BaSrS2O8 (space group R-3, #148) was studied in r²SCAN, where its D_calc equals 3.952 g/cm3, its average nearest-neighbour interatomic distance equals 1.689 Å, its cell parameter a equals 5.144 Å, its c equals 22.94 Å and its average nearest-neighbor distance at the 4-coordinate S site equals 1.482 Å.
Within r2SCAN+D3(BJ), the tantalum niobium selenide TaNb3Se8 (space group R3m, #160) is found to have a D_calc of 6.839 g/cm3, an average nearest-neighbour interatomic distance of 2.580 Å, a cell parameter a of 6.922 Å, a c of 19.16 Å, an average bond length from Ta to its 6 closest atoms of 2.584 Å and an average bond length from Nb to its 6 closest atoms of 2.602 Å.
Within r²SCAN, Cs4AgAuPAs (space group Cm, #8) is found to have a D_calc of 5.451 g/cm3, an average nearest-neighbour interatomic distance of 3.073 Å, a cell parameter a of 7.945 Å, a cell length b of 11.07 Å, a c of 6.530 Å and a cell angle beta (conventional cell) of 90.17 °.
Within GGA-PBEsol, the lanthanum manganese oxide LaMn2O6 (space group P-31m, #162) is found to have a D_calc of 5.352 g/cm3, an average nearest-neighbour interatomic distance of 1.917 Å, a cell parameter a of 4.908 Å, a c of 5.127 Å and an average nearest-neighbor distance at the 6-coordinate La site of 2.410 Å.
Within r2SCAN+D3(BJ), the hafnium sulfide Hf3S2 (space group I4/mmm, #139) is found to have a D_calc of 10.81 g/cm3, an average nearest-neighbour interatomic distance of 2.609 Å, a cell parameter a of 3.472 Å, a c of 15.27 Å and an average nearest-neighbor distance at the 5-coordinate S site of 2.609 Å.
Within HSE, the indium gallium aluminum nitride InGa3Al2N6 (space group Cm, #8) is found to have a D_calc of 5.477 g/cm3, an average nearest-neighbour interatomic distance of 1.926 Å, a cell parameter a of 16.68 Å, a cell length b of 3.202 Å, a c of 5.565 Å and a cell angle beta (conventional cell) of 109.5 °.
Within r²SCAN, Ti2TaGeSi5 (space group C2, #5) is found to have a D_calc of 6.272 g/cm3, an average nearest-neighbour interatomic distance of 2.556 Å, a cell parameter a of 4.771 Å, a cell length b of 8.244 Å, a c of 6.592 Å and a cell angle beta (conventional cell) of 90.01 °.
the magnesium strontium zinc nitride MgSrZnN2 (space group I4mm, #107) was studied in r²SCAN, where its D_calc equals 4.199 g/cm3, its average nearest-neighbour interatomic distance equals 2.003 Å, its cell parameter a equals 3.629 Å, its c equals 12.33 Å and its average nearest-neighbor distance at the 5-coordinate Mg site equals 2.502 Å.
intermetallic AuPd2In (space group I4/mmm, #139) was studied in r²SCAN, where its D_calc equals 13.07 g/cm3, its average nearest-neighbour interatomic distance equals 2.826 Å, its cell parameter a equals 4.192 Å, its c equals 7.586 Å and its average nearest-neighbor distance at the 12-coordinate Pd site equals 2.872 Å.
When Zr2N2S (P-3m1) is measured, a = 3.605, c = 6.412 Å (diffraction). Within r²SCAN, alpha-Zr2N2S is found to have a D_calc of 5.515 g/cm3, an average nearest-neighbour interatomic distance of 2.275 Å, a cell parameter a of 3.619 Å, a c of 6.438 Å and an average nearest-neighbor distance at the 4-coordinate Zr site of 2.148 Å.
Within r²SCAN, intermetallic Pt5Pb3 (space group Cmmm, #65) is found to have a D_calc of 17.44 g/cm3, an average nearest-neighbour interatomic distance of 2.825 Å, a cell parameter a of 7.450 Å, a cell length b of 8.564 Å, a c of 4.767 Å and a mean first-shell distance at the Pt site of 3.038 Å.
CaCu2SiSe2Te2 (space group C2, #5) was studied in HSE, where its D_calc equals 4.830 g/cm3, its average nearest-neighbour interatomic distance equals 2.482 Å, its cell parameter a equals 9.274 Å, its cell length b equals 9.618 Å, its c equals 6.240 Å and its cell angle beta (conventional cell) equals 131.3 °.